In experiments on bulk SnS2 (P-3m1), the smallest direct gap is 2.88 eV (optical measurement). With HSE06@PBE, we obtain for a two-dimensional (2D) nanosheet of 2H-tin disulfide (P3̄m1, #164) (4 layers) a calculated direct gap Eg,dir of 2.496 eV.
Calculations on the Al₄AsP₂Sb (112̄0) surface (R3m, #160) (4.0 Å film) with HSEsol yield a calculated direct gap Eg,dir of 2.605 eV.
Measurements on BN (hexagonal (layered), P63/mmc) find a smallest direct gap of 6.42 eV (film, 300 K, photocurrent excitation spectroscopy). With PBEsol, we obtain for the (110) surface of BN (F-43m) (15.3 Å film) a calculated direct gap Eg,dir of 2.939 eV.
Calculations on a two-dimensional (2D) nanosheet of antimony(III) telluride (R3̄m, #166) (3 layers) with HSE03 yield a calculated direct gap Eg,dir of 0.377 eV.
Calculations on GeSiO4 (P-421m) with r2SCAN yield a calculated direct gap Eg,dir of 3.422 eV.
With RPBE, we obtain for the PbSi₂ (112̄0) surface (P3m1, #156) (4.2 Å film) a calculated direct gap Eg,dir of 0.779 eV.
Measurements on bulk InSb (sphalerite, F-43m) find a band gap of 0.17 eV (300 K, direct). Calculations on the (11-20) surface of wurtzite InSb (P63mc) (7.0 Å film) with LDA yield a calculated direct gap Eg,dir of 1.085 eV.
Calculations on a sheet of HfSn2Se6 (C2/m) (1 layer) with GLLB-SC yield a calculated direct gap Eg,dir of 1.454 eV.
Experiment gives GaAs (F-43m) a band gap of 1.43 eV (sphalerite, at Γ). With r2SCAN, we obtain for ZB gallium arsenide a calculated direct gap Eg,dir of 0.938 eV.
With PBEsol, we obtain for the silver perrhenate (001) surface (I4₁/a, #88) (8.7 Å film) a calculated direct gap Eg,dir of 1.961 eV.
Experimentally, Cd0.5Zn0.5S0.5Se0.5 (wurtzite, P63mc) has a band gap of 2.43 eV (film, 300 K, optical transmission). Calculations on the CdSSeZn (112̄0) surface (R3m, #160) (8.2 Å film) with HSE06@PBE yield a calculated direct gap Eg,dir of 2.550 eV.
In experiments on bulk BaSe (NaCl type, Fm-3m), the smallest direct gap is 3.66 eV (single crystal, 2 K, direct gap at X point). With HSE06@PBE, we obtain for the (110) surface of rock-salt BaSe (Fm-3m) (18.9 Å film) a calculated direct gap Eg,dir of 2.525 eV.
Calculations on ordered Sn₀.₅Si₀.₅C (R3m, #160) with HSE06@PBE yield a calculated direct gap Eg,dir of 3.063 eV.
With PBE, we obtain for the Cl₃HRb₄ (110) surface (P4/mmm, #123) (16.2 Å film) a calculated direct gap Eg,dir of 3.290 eV.
Experimentally, bulk AgGaS2 (I-42d) has a band gap of 2.62 eV (298 K). With HSE06+D3(BJ)-ATM, we obtain for the chalcopyrite silver thiogallate (110) surface (I4̄2d, #122) (4.1 Å film) a calculated direct gap Eg,dir of 3.666 eV.
When bulk CsCl (Pm-3m) is measured, the band gap is 8.3 eV. With PBE, we obtain for the B2 cesium chloride (110) surface (11.5 Å film) (remark: doubtful) a calculated direct gap Eg,dir of 4.762 eV.